Computed values

Calculations on SrCuO6I (P312) with HSE06 yield a formation energy of -1.03 eV/atom.
Calculations on boron monoselenide (R-3m, No. 166) with PBEsol on HSE06 bands + spin-orbit coupling yield a hole mobility at 300 K (in the strained plane, on average) of 189.0 cm²/(V s).
With r²SCAN, we obtain for yttrium oxytelluride (I4/mmm, No. 139) an elastic constant C33 of 135.1 GPa, an elastic constant C44 of 21.41 GPa, a Poisson's ratio (Hill average) of 0.289, a longitudinal speed of sound in a polycrystal of 4.938 km/s, a transverse speed of sound in a polycrystal of 2.691 km/s and an elastic Debye temperature of 333.7 K.
Calculations on Cu2ZnSiS2Te2 (C2) with PET-OMat-S (machine-learned potential) yield a volume of 22.4 Å³/atom.
With r²SCAN, we obtain for Ni3Ga2In (P4/mmm, No. 123) a density of states within about 0.4 eV of the Fermi level of 0.408 states/eV per atom and a highest zone-centre vibration of the computed cell of 245.6 cm⁻¹.
Calculations on InAl2BSb4 (R3m, No. 160) with HSE06 yield a theoretical band gap of 0.00 eV.
Calculations on AcScTeO6 (P312, No. 149) (+1% uniaxial strain along [0001]) with revTPSS yield an energy relative to the unstrained cell of 0.355 meV/atom and a uniaxial stress, positive in tension of 1.060 GPa.
With OFR2, we obtain for TaTi2SiC4 (P3m1, No. 156) (-1.6% uniaxial strain along [0001]) a volume of 12.6 Å³/atom.
Calculations on Al4NPAs2 (Pm, No. 6) (on the lattice of Ga4NPAs2) with rSCAN (remark: doubtful: the gap is so narrow that the bands may be crossed or inverted) yield a theoretical smallest direct gap of 0.130 eV.
With PET-OMat-S+D3(BJ) (machine-learned potential), we obtain for Mg2CdI6 (C2/m, No. 12) a lowest optical phonon at the zone centre (negative if imaginary) of 35.61 cm⁻¹.
Calculations on Au2SbTe (Cm, No. 8) with PET-OMAD-S (machine-learned potential) yield a volume of 23.3 Å³/atom.
Calculations on CuPt-ordered GaAlAs2 (R3m, No. 160) with r²SCAN yield a volume of 22.8 Å³/atom.
With r2SCAN+D3(BJ), we obtain for Zr3SSe5 (P3m1) (at 1 GPa) a lowest optical phonon at the zone centre (negative if imaginary) of 25.05 cm⁻¹.
Calculations on α-strontium metasilicate (C2/c, No. 15) (+3.6% biaxial strain in the (001) plane) with GGA-PBEsol (remark: without LO-TO splitting) yield a highest zone-center phonon frequency of 1109 cm-1.
Calculations on Mg2AsP7 (P1) (+1% biaxial strain in the (001) plane) with PBEsol+D3(BJ) yield a theoretical band gap of 0.37 eV.
With GGA-PBEsol, we obtain for VMo2 (P-3m1, No. 164) a resistivity times mean free path, ρλ (mean over directions) of 7.237 10⁻¹⁶ Ω m², a resistivity times mean free path, ρλ (in the basal plane) of 7.850 10⁻¹⁶ Ω m², a resistivity times mean free path, ρλ (along c) of 6.260 10⁻¹⁶ Ω m², a Poisson's ratio (Hill average) of 0.322, a longitudinal speed of sound in a polycrystal of 6.512 km/s and a transverse speed of sound in a polycrystal of 3.338 km/s.
Calculations on PbGe3 (P-4m2, No. 115) with GGA-PBEsol yield a theoretical band gap of 0.00 eV.
With PET-MAD-S 1.6 (machine-learned potential), we obtain for Au3Ag (P-6m2) a formation energy of -0.01 eV/atom.
With GGA-PBEsol, we obtain for Ca3Fe2O5 (Immm, No. 71) (remark: doubtful) a shear modulus (Hill average) of 80.67 GPa, a Young's modulus (Hill average) of 200.1 GPa, a Poisson's ratio (Hill average) of 0.240, a longitudinal speed of sound in a polycrystal of 7.288 km/s, a transverse speed of sound in a polycrystal of 4.261 km/s and an elastic Debye temperature of 620.4 K.
As measured, InAs (zinc blende, F-43m) has a highest zone-centre phonon of 217.3 cm⁻¹ (300 K, Raman). Calculations on rock-salt indium arsenide (Fm-3m, No. 225) with GGA-PBEsol (remark: without LO-TO splitting) yield a highest zone-center phonon frequency of 122 cm-1.
With r²SCAN, we obtain for CdZn3Se3Te (P3m1, No. 156) (-0.75% uniaxial strain along [11-20]) a lattice constant a of 4.139 Å, a lattice constant c of 13.83 Å, a density of 5.478 g/cm³, a mean distance to the nearest neighbour of 2.512 Å, a shortest distance from Cd to its first shell of neighbours of 2.627 Å and a longest distance from Cd to its first shell of neighbours of 2.741 Å.
Calculations on RbI2 (I4/mmm) with B1WC yield a volume of 49.8 Å³/atom.
Experiment gives PtCu3 (disordered fcc (A1), Fm-3m) a band gap of 0 eV (metallic, no gap). With r²SCAN, we obtain for PtCu3 (Cmmm, No. 65) a theoretical band gap of 0.00 eV.
Calculations on beryllium peroxide (Pa-3, No. 205) with HLE16 yield a theoretical band gap of 4.56 eV.